[HSE06@PBE] β-Ga2Se3 (space group Cc), (010) surface, 11.7 Å film: calculated minimum direct energy gap = 2.258 eV; vs lab value: bulk Ga2Se3 (Cc): band gap 2.28 eV (optical absorption edge)
[DFT-PBEsol] SnBi2Se2S (space group Imm2, no. 44): DOS near EF (about ±0.4 eV) = 0.460 states/eV per atom
[DFT-PBEsol] AlSc2N3 (space group I4/mmm), (001) surface, 13.1 Å film: EA = 2.80 eV
[revTPSS] GaBP2 (space group P-4m2, no. 115): calculated widest DOS gap near the Fermi level EF = 0.443 eV, calculated energy separation between the highest filled and lowest empty states = 0.443 eV
[DFT-PBEsol] SrRu2As2 (space group I4/mmm, no. 139), (100) surface, 4.2-Å-thick slab: work function = 4.39 eV
[DFT-PBEsol] In2AlNAs2 (space group Imm2), (100) surface, 3.8 Å film (remark: doubtful: it includes the strain energy of another functional's geometry): surface energy γ = 0.53 J m⁻²
[RPBE] TaNbTe8 (space group P422), (100) surface, 13.0 Å film: work function = 4.69 eV
[DFT-PBE] Y2AlSnGe2, (100) film, about 10 Å thick (on the ordered crystal's own axes): length of lattice vector a = 4.250 angstrom, unit-cell parameter b = 6.016 angstrom, mean nearest-neighbour distance = 2.862 angstrom, vertical distance between the top and bottom atoms = 8.432 angstrom
[GFN1-xTB (tight binding)] Si2CGe (space group P3m1, no. 156): DOS near EF (about ±0.4 eV) = 0.090 states/eV per atom
[DFT (LDA)] KNa4Cl5 (space group C2/m), neutral O interstitial, 30-atom cell, from the pure elements (remark: doubtful: it includes the strain energy of another functional's geometry): formation enthalpy = 0.73 eV
[MACE-MPA-0 (machine-learned potential)] NaGaGe2O6 pyroxene: average volume per atom = 12.0 Å³/atom; vs lab value: volume 11.46 Å³/atom (293 K, diffraction)
[DFT-r2SCAN] Hg4ZnS5 (space group R3m, no. 160) (remark: doubtful: the gap is so narrow that the bands may be crossed or inverted): calculated E_gap = 0.10 eV